Computed values

According to r2SCAN+D3(BJ), helium (He) (Im-3m, No. 229) (remark: doubtful: two programs disagree under rVV10) has a volume of 42.5 Å³/atom.
According to r2SCAN, Ir5Sc4Y (P4/mmm, No. 123) (under biaxial strain of +2.4% in the (001) plane) has a volume of 17.7 Å³/atom.
According to r2SCAN, Cd3MgS2Se2 (R3m, No. 160) (under biaxial strain of +3% in the (0001) plane) has a volume of 21.8 Å³/atom.
At the LDA level, MnRu (P4/mmm, No. 123) shows a volume of 11.8 Å³/atom.
According to PBEsol, Cd6BeS7 (R3m, No. 160) has a volume of 23.3 Å³/atom.
According to PBEsol, Sn8Rh4LaCa3 (Cm, No. 8) (under 2 GPa pressure) has a volume of 21.5 Å³/atom.
Experimentally, C6H4F8N2O6 (P-1) has a volume of 11.69 Å³/atom (293 K, diffraction). At the HSE06+D3 level, C6H4F8N2O6 (P-1, No. 2) shows a volume of 10.8 Å³/atom.
In experiments on SrRuO3 (Pnma) at ambient pressure, the volume is 12.08 Å³/atom (diffraction). At the PBEsol level, SRO (SrRuO3) (I4/mcm, No. 140) (under 3 GPa pressure) shows a volume of 11.7 Å³/atom.
In the lab, SbI3 (R-3) shows a volume of 42.20 Å³/atom (diffraction). At the rVV10 level, antimony triiodide (SbI3) (C2/m, No. 12) shows a volume of 41.8 Å³/atom.
At the PBEsol level, ZnZr6Sb2 (P-62m, No. 189) shows a volume of 21.3 Å³/atom.
At the PBEsol level, VNb2N3 (R32, No. 155) shows a volume of 10.0 Å³/atom.
According to PET-OMat-S (machine-learned potential), In7Te (Fm-3m, No. 225) (-1.6% [111] uniaxial strain) has a volume of 28.8 Å³/atom.
At the SevenNet-l3i5 (machine-learned potential) level, BaSi4O9 (P-6c2) shows a volume of 12.7 Å³/atom.
When HgSe (F-43m) at ambient pressure is measured, the volume is 27.98 Å³/atom (diffraction). According to PET-OMat-S (machine-learned potential), rock-salt mercury selenide (under 1.5 GPa pressure) has a volume of 23.9 Å³/atom.
At the PBEsol level, SnNiLa2O6 (P4/mmm, No. 123) (under 3 GPa pressure) (remark: doubtful) shows a volume of 12.2 Å³/atom.
At the PBEsol level, Zn6HgS7 (R3m, No. 160) shows a volume of 20.0 Å³/atom.